Q: What does revTPSS give for Nb1 O6 Sn1 Sr2 (I4/m)?
A: The near-Fermi-level density of states (DOS, window half-width ≈ 0.2 eV) is 0.194 states/eV per atom.

Experiment gives MgSiAs2 (I-42d) a band gap of 1.83 eV.
Q: What does GLLB-SC give for chalcopyrite MgSiAs₂ (I4̄2d)?
A: The calculated smallest direct gap is 2.309 eV.